Simulation summary

When Ge2Si7C (Imm2, no. 44) is calculated with MACE-MPA-0 (machine-learned potential), the formation energy is 0.19 eV per atom.

Experimentally, unstrained Co0.6Ni0.4 (alloy, Fm-3m) has a saturation moment per atom of 1.33 μB. When Ni2Co3 (P4/mmm, no. 123) (biaxially strained by +2.25% in the (110) plane) is calculated with r²SCAN, the net magnetic moment is 1.38 μB per atom.

When VHfTi2N4 (R3m, no. 160) (biaxially strained by -1.5% in the (0001) plane) is calculated with r²SCAN, the strain normal to the (0001) plane is 1.154 %.

We ran mBJ on Sr2As2O2Se3 (C2/m, no. 12) and found that its calculated smallest direct gap is 1.432 eV.

Experimentally, LiCl (Fm-3m) has a volume of 17.00 Å³/atom (diffraction). When wurtzite lithium chloride is calculated with PET-OMat-S (machine-learned potential), the volume is 20.9 Å³ per atom.

When GaAl (Cmcm, no. 63) is calculated with LDA, the volume is 17.6 Å³ per atom.

We ran TM on MgAg5 (C2/m) and found that its density of states within about 0.2 eV of the Fermi level is 0.272 states/eV per atom.

We ran LDA on C5H3ClN2O2 (P1, no. 1) (at a pressure of 8 GPa) and found that its calculated band gap is 2.01 eV.

When Zn2Pb2SrBaN4 (Amm2, no. 38) is calculated with HSE06, the calculated smallest direct gap is 1.017 eV.

We ran LDA on MoCrW2 (P4/mmm, no. 123) (remark: doubtful: it includes the strain energy of another functional's geometry) and found that its formation energy is 0.07 eV per atom.

When AgZn2GaS4 (Ama2) is calculated with HSE06, the calculated band gap is 1.51 eV.

When Bi2SnHf6 (P-62m, no. 189) (uniaxial strain ε = -1.5% along [0001]) is calculated with PBEsol, the volume is 22.2 Å³ per atom.

We ran HSE06 on Mg5Pt3 (Cmmm) and found that its density of states within about 0.2 eV of the Fermi level is 0.247 states/eV per atom.

When Ni2LaMgP2 (P-3m1, no. 164) is calculated with PBEsol, the volume is 15.6 Å³ per atom.

When Y2Bi4O9 (C2/m) is calculated with PBEsol, the calculated smallest direct gap is 1.180 eV.

As measured, InBi (P4/nmm) has a volume of 29.88 Å³/atom (diffraction). We ran HSE06 on indium bismuthide (Fm-3m, no. 225) and found that its volume is 30.4 Å³ per atom.